Simulation summary

crystal	symmetry	case	functional	remark	result	measured
rhombohedral BaTiO3	R3m	-1% uniaxial strain along [0001]	GW (G0W0 from PBEsol)	-	calculated band-gap energy 4.2 eV	unstrained BaTiO3 (tetragonal, P4mm): band gap 3.2 eV
ordered CdW0.5Mo0.5O4	P2	-	MACE-MPA-0 (machine-learned potential)	-	compression modulus 108 GPa	-
TiOBr	-	sheet	r²SCAN	-	density of states within about 0.2 eV of the Fermi energy 0.499 states/eV per atom	-
orthorhombic IrSi	-	-	r²SCAN	doubtful: it includes the strain energy of another functional's geometry	heat of formation -0.7 eV per atom	formation enthalpy -129 kJ/mol
wurtzite CdO	-	-	r²SCAN	-	calculated band-gap energy 0.2 eV	CdO (Fm-3m): band gap 0.8 eV
CdPt7	Fm-3m	-	GFN1-xTB (tight binding)	-	compression modulus 186 GPa	-
NdOI	P4/nmm	-	GGA-PBEsol	-	maximum site-projected spin moment 2.867 Bohr magnetons	-
CaLu2ZrCu4	R-3m	-1.5% uniaxial strain along [0001]	GGA-PBE	-	density of states within about 0.2 eV of the Fermi energy 0.777 states/eV per atom; ΔE vs. the undeformed cell 1.303 meV atom⁻¹; σ_uniaxial (tensile > 0) -1.229 GPa	-